First-principles data

| formula | symmetry | system | experimental value | theory | remark | result |
|---|---|---|---|---|---|---|
| NiAs-type SnCu | - | -4.5% uniaxial strain parallel to [0001] | - | DFT-LDA | - | lowest ω_opt(Γ) (< 0 if imaginary) 132.7 cm^-1 |
| rhombohedral ordered In0.75Al0.25Sb | R3m | (0001)-plane biaxial strain: +4.5% | - | DFT (PBEsol) | - | out-of-plane strain normal to (0001) -2.439 % |
| CrHg6 | Fm-3m | - | - | WC | - | total magnetic moment per atom 0.56 μ_B/atom |
| NbVO4 | P2/m | - | - | DFT (PBE) | not the ground state | E_form -2.47 eV/atom |
| cubic V3Al2N | P4132 | - | - | DFT (r2SCAN) | - | average DOS within approximately ±0.4 eV of the Fermi level 0.548 states/eV per atom |
| monoclinic LiNbS3 | Cc | under 16 GPa | - | optB86b-vdW | doubtful: it includes the strain energy of another functional's geometry | enthalpy difference with respect to the R-3c structure -128.5 meV per atom |
| trigonal ScGe2SbTe5 | P3m1 | (0001)-plane biaxial strain: -2% | - | hybrid DFT (HSE06) | - | calculated energy gap 0.65 eV |
| D022 TiAl3 | I4/mmm | - | - | LAK | - | volume per atom 15.8 Å³ per atom |
| monoclinic Zr2SnPtS8 | C2/c | - | - | DFT (PBE) | - | volume per atom 23.2 Å³ per atom |
| Ta3W2Ru5 | P2/m | -2% biaxial strain in the (001) plane | - | DFT (PBEsol) | - | average DOS within approximately ±0.2 eV of the Fermi level 0.643 states/eV per atom |
| trigonal MgGeN2 | P3m1 | (0001)-plane biaxial strain: +1.6% | MgGeN2 (Pna21): band gap 4.28 eV (film, optical transmittance) | PBE+D3 | doubtful: the gap is so narrow that the bands may be crossed or inverted | calculated Eg (direct) 0.031 eV |
| monoclinic YNbO4 | P2/c | (010)-plane biaxial strain: -0.75% | unstrained YNbO4 (C2/c): optical gap 4.3 eV (luminescence excitation spectrum) | DFT (PBE) | - | calculated Eg (direct) 3.724 eV |
| orthorhombic ordered Sn0.5Si0.5O2 | Cmmm | (001)-plane biaxial strain: -2% | - | DFT (PBE) | - | volume per atom 9.9 Å³ per atom |
| orthorhombic BaSnHf2O6 | Pmm2 | (001)-plane biaxial strain: -0.8% | - | DFT (PBEsol) | - | volume per atom 14.0 Å³ per atom |
| Cu2AgAl | Fm-3m | - | - | DFT (PBEsol) | - | calculated energy gap 0.00 eV |
| trigonal CoAl2 | P-3m1 | under 8 GPa | - | MACE-MPA-0 (machine-learned potential) | - | volume per atom 12.8 Å³ per atom |
| tetragonal NbRu | - | - | - | DFT (PBEsol) | - | elastic stiffness coefficient c13 208.3 GPa; elastic stiffness coefficient c33 351.7 GPa; elastic stiffness coefficient c44 54.42 GPa; Voigt-Reuss-Hill Poisson ratio ν_VRH 0.389; longitudinal sound velocity vl (polycrystalline) 5.702 km/s; shear sound speed (polycrystalline) 2.428 km/s |
| monoclinic Ge2SnN4 | P21/m | - | - | MACE-MPA-0 (machine-learned potential) | without LO-TO splitting | maximum zone-center phonon frequency (no LO-TO splitting) 769 cm^-1 |
| orthorhombic MnFe2Ni9 | Cmmm | (001)-plane biaxial strain: -1% | - | MEAM (force field) | - | strain energy Es 1.804 meV per atom; ⟨σ∥⟩ (tension positive) -2.600 GPa |
| tetragonal MoOS | P4/nmm | constrained to the ZrOS lattice | - | PBEsol+U | - | average DOS within approximately ±0.2 eV of the Fermi level 0.360 states/eV per atom |
| β-pyrochlore CsW2O6 | - | (001)-plane biaxial strain: +3% | - | MACE-MPA-0 (machine-learned potential) | - | strain energy Es 17.03 meV per atom; ⟨σ∥⟩ (tension positive) 5.470 GPa |
| tetragonal Ba2CaWS6 | I4/m | (100)-plane biaxial strain: +1% | - | rSCAN | - | harmonic mean of the directional hole effective masses 0.356 m_0 |
| spinel GeFe2O4 | - | (110)-plane biaxial strain: +1.2% | GeFe2O4 (Fd-3m): ordered moment 3 μB (for Fe, give or take 0.1, in a non-coplanar order with six propagation vectors, by neutron diffraction, on a single crystal) | DFT (r2SCAN) | - | average DOS within approximately ±0.4 eV of the Fermi level 0.344 states/eV per atom; spin polarization near the Fermi level -98.14 %; maximum atom-resolved spin moment 3.642 μ_B |
| cubic TiO2 | Fd-3m | (001) biaxial strain, ε∥ = +2.25%, ε⊥ = 0 | unstrained TiO2 (anatase, I41/amd): smallest direct gap 3.5 eV | hybrid DFT (HSE06) | - | calculated Eg (direct) 4.778 eV |